{"compound": "CaIn9", "space_group": "P6_3mc", "method": "DFT (PBEsol)", "ΔH_f [eV per atom]": -0.06}
{"compound": "IrLiSe2", "space_group": "R-3m", "method": "r²SCAN+rVV10", "ΔH_f [eV per atom]": -0.67}
{"compound": "BaMgO6Pd2", "space_group": "P-31m", "method": "r2SCAN meta-GGA", "ΔH_f [eV per atom]": -1.57}
{"compound": "Al4NaO27Re4W3", "space_group": "Pc", "method": "r2SCAN meta-GGA", "ΔH_f [eV per atom]": -2.31}
{"compound": "chalcopyrite AgAlSe2", "space_group": "I-42d", "method": "r²SCAN+rVV10", "ΔH_f [eV per atom]": -0.71}
{"compound": "LiCaCuSiS4", "space_group": "Pc", "method": "r2SCAN meta-GGA", "ΔH_f [eV per atom]": -1.25}
{"compound": "AsBi4O4Te", "space_group": "Cmmm", "method": "r2SCAN meta-GGA", "ΔH_f [eV per atom]": -0.79}
{"compound": "Hf3O16SiZr4", "space_group": "P-42m", "method": "HSE06 hybrid DFT", "ΔH_f [eV per atom]": -3.48}
{"compound": "CCl12Hf6", "space_group": "R-3", "method": "r2SCAN meta-GGA", "ΔH_f [eV per atom]": -1.83}
{"compound": "karrooite (MgTi2O5)", "space_group": "Cmcm", "system": "no spin", "method": "r²SCAN+U", "ΔH_f [eV per atom]": -3.27, "experiment": "MgTi2O5 (Cmcm): formation enthalpy -2509.3 kJ/mol (298 K, solution calorimetry)"}
{"compound": "Ba3Sr2Ge2N6", "space_group": "C2/c", "method": "HSE06 hybrid DFT", "ΔH_f [eV per atom]": -0.59}
{"compound": "Cu3AuBe4", "space_group": "R3", "method": "r2SCAN meta-GGA", "ΔH_f [eV per atom]": -0.06}
{"compound": "Cd2S2Se6Si3", "space_group": "P2", "method": "r2SCAN meta-GGA", "ΔH_f [eV per atom]": -0.62}
{"compound": "MgTe", "space_group": "P6_3/mmc", "method": "r²SCAN+rVV10", "ΔH_f [eV per atom]": -1.00, "experiment": "MgTe (phase not stated): formation enthalpy -209.3 kJ/mol, or -1.085 eV/atom (298.15 K)"}
{"compound": "Al3CrZr24N32", "space_group": "I4/mmm", "method": "r2SCAN meta-GGA", "ΔH_f [eV per atom]": -1.78}
{"compound": "GeHfIrLi2RhSiTi", "space_group": "R3m", "method": "r2SCAN meta-GGA", "ΔH_f [eV per atom]": -0.80}
{"compound": "Pb4AsSe3", "space_group": "Pm-3m", "method": "r²SCAN+rVV10", "ΔH_f [eV per atom]": -0.47}
{"compound": "CoAl(BO3)2", "space_group": "P2/c", "method": "r²SCAN+U", "ΔH_f [eV per atom]": -2.46}
{"compound": "Ta6AuIn", "space_group": "F4132", "method": "r2SCAN meta-GGA", "ΔH_f [eV per atom]": 0.01}
{"compound": "AsBrGaH", "space_group": "Pmn2_1", "method": "r²SCAN+rVV10", "ΔH_f [eV per atom]": -0.43}
{"compound": "In6Se7", "space_group": "P2_1/m", "method": "r²SCAN+rVV10", "ΔH_f [eV per atom]": -0.65}
{"compound": "B7V3", "space_group": "C2/m", "method": "r2SCAN meta-GGA", "ΔH_f [eV per atom]": -0.67}
{"compound": "Rh3VO6", "space_group": "R3", "method": "r²SCAN+U", "ΔH_f [eV per atom]": -1.36}
{"compound": "cubic perovskite Br3CdCs", "method": "r²SCAN+rVV10", "ΔH_f [eV per atom]": -1.48, "experiment": "Br3CdCs (P63/mmc): formation enthalpy -743 kJ/mol, or -1.54 eV/atom (powder, 298.1 K, solution calorimetry)"}
{"compound": "X2-Sc2SiO5", "space_group": "C2/c", "method": "r2SCAN meta-GGA", "ΔH_f [eV per atom]": -3.56}
{"compound": "Pb2Mn3O8", "space_group": "P213", "method": "r2SCAN meta-GGA", "ΔH_f [eV per atom]": -1.73}
{"compound": "F6GaIn", "space_group": "Fm-3m", "method": "r2SCAN meta-GGA", "ΔH_f [eV per atom]": -2.83}
{"compound": "Li4MoO5", "space_group": "I4", "method": "r²SCAN+U", "ΔH_f [eV per atom]": -2.22}
{"compound": "K14Cu12O13", "space_group": "Pm-3m", "method": "r²SCAN+U", "ΔH_f [eV per atom]": -1.13}
{"compound": "LaBiO4", "space_group": "C2/c", "method": "HSE06 hybrid DFT", "ΔH_f [eV per atom]": -1.97}
{"compound": "Ge3N4", "space_group": "I-43d", "method": "r²SCAN+rVV10", "ΔH_f [eV per atom]": -0.16, "experiment": "Ge3N4 (phase not stated): formation enthalpy -15.1 kcal/mol (298 K)"}
{"compound": "Fe2CoNi", "space_group": "P4/mmm", "method": "r2SCAN meta-GGA", "ΔH_f [eV per atom]": -0.09}